DFT results

According to PBEsol, Li2ScTlS2Se2 [P1] (-1.5% uniaxial strain along [010]) has an energy relative to the unstrained cell of 0.272 meV/atom and a uniaxial stress, positive in tension of -0.231 GPa.
At the r2SCAN level, CeFeGe3 [I4mm] (at 2.5 GPa) shows a volume of 17.6 Å³/atom.
At the PBEsol level, Ba₂YAg₅S₆ [C2/m, monoclinic] shows a volume of 22.1 Å³/atom.
At the PBEsol level, Fr₂RbK₃H₆ [Cm, monoclinic] shows a bulk modulus of 12 GPa.
When unstrained CuInTe2 (chalcopyrite, I-42d) is measured, the band gap is 0.95 eV (298 K). According to HSE06, chalcopyrite CuInTe₂ (ε_[100] = -3%, uniaxial) has a calculated band gap of 0.96 eV.
At the PBEsol level, LiC₂Se₂ [C2/m, monoclinic] shows a volume of 20.3 Å³/atom.
At the r2SCAN level, Cu₂InGaSe₄ [I-4, tetragonal] (ε_[110] = -1%, uniaxial) shows an energy relative to the unstrained cell of 0.541 meV/atom and a uniaxial stress, positive in tension of -0.756 GPa.
As measured, unstrained ScVO4 (I41/amd) has a volume of 11.79 Å³/atom (296 K, diffraction). According to r2SCAN+rVV10, scheelite-type ScVO4 [I41/a] (-1.5% biaxial strain in the (001) plane) has a volume of 10.2 Å³/atom.
According to SCAN, TiMnRhGe [F-43m, cubic] has an energy of formation of -0.67 eV/atom.
At the mBJ level, Tl3SO4F [P-43m] shows a mean electron mass of 0.38 m_e.
At the r2SCAN+SOC level, Al₅N₂P₂Sb [R3m, rhombohedral] (uniaxial [11-20] strain of +2.25%, laterally clamped) (remark: doubtful) shows a density of states within about 0.2 eV of the Fermi level of 0.155 states/eV per atom.
At the HISS level, TaZnGaMg [I-4m2, tetragonal] shows a volume of 16.3 Å³/atom.
According to PBEsol, Cd₂Zn₃S₂Te₃ [R3m, rhombohedral] ((0001) in-plane biaxial strain of +2.4%, no out-of-plane cell relaxation) has an energy relative to the unstrained cell of 10.77 meV/atom and a mean in-plane stress, positive in tension of 2.566 GPa.
At the r2SCAN+SOC level, YSc₂GaN₄ [Pm, monoclinic] shows a volume of 13.9 Å³/atom.
As measured, CdSe (hexagonal, P63mc) has a band gap of 1.75 eV (293 K). According to optB86b-vdW, rock-salt CdSe has a calculated band gap of 0.00 eV.
According to PET-OMat-S (machine-learned potential), Mn2CoPt9 [P-3m1] (remark: not the ground state) has an energy of formation of -0.26 eV/atom.